[GGA-PBE] Te (Pm-3m), +2% biaxial strain in the (001) plane (remark: doubtful): E_strain = 8.209 meV atom⁻¹
[r²SCAN] rhombohedral HgPbO3 (R32), -1% biaxial strain in the (0001) plane: volume = 14.5 Å³/atom
[GGA-PBEsol] rhombohedral Al8C4S3O (R3m): volume = 14.9 Å³/atom
[HSE06@PBE] orthorhombic Ba2ZnSb2 (Ibam), +1% biaxial strain in the (001) plane: calculated lowest direct band-gap energy E_dir = 0.988 eV
[DFT-LDA] hcp Zn (P63/mmc): D(E) averaged from about 0.2 eV below to about 0.2 eV above EF = 0.190 states/eV per atom, mean carrier speed at the Fermi energy = 13.78 10⁵ m/s
[r²SCAN] monoclinic Sc5YN6 (P2/m) (remark: doubtful: it includes the strain energy of another functional's geometry): formation enthalpy = -2.12 eV per atom
[HSEsol] hexagonal PbBeS2 (P-6m2): calculated Eg = 1.63 eV
[MACE-MPA-0 (machine-learned potential)] Ga3Al3N5P (Cm) (remark: without LO-TO splitting): maximum zone-center phonon frequency (no LO-TO splitting) = 708 cm-1
[GGA-PBEsol] cubic Sc3BSn (Pm-3m), +2% uniaxial strain along [111]: a = 4.618 angstrom, crystallographic density Dx = 4.459 g/cm^3, nearest-neighbor distance averaged over all atoms = 2.495 angstrom, minimum first-shell distance around B = 2.309 angstrom, maximum first-shell bond length around boron = 2.309 angstrom, mean lateral strain ε_lat = -0.417 % [measured: unstrained Sc3BSn (Pm-3m): a = 4.571 Å (diffraction)]
[GGA-PBE] orthorhombic AuCuCd2Pb2 (F222), +3% uniaxial strain along [001] (remark: doubtful): longitudinal stress in uniaxial tension (+) or compression (−) = 1.160 GPa
[EAM (force field)] Zr2Ti3 (R-3m): C44 = 21.41 GPa
[PET-OMAD-S+D3(BJ) (machine-learned potential)] β-quartz GeO2 (P6222): volume = 16.2 Å³/atom [measured: GeO2 (P42/mnm): volume = 9.26 Å³/atom (diffraction)]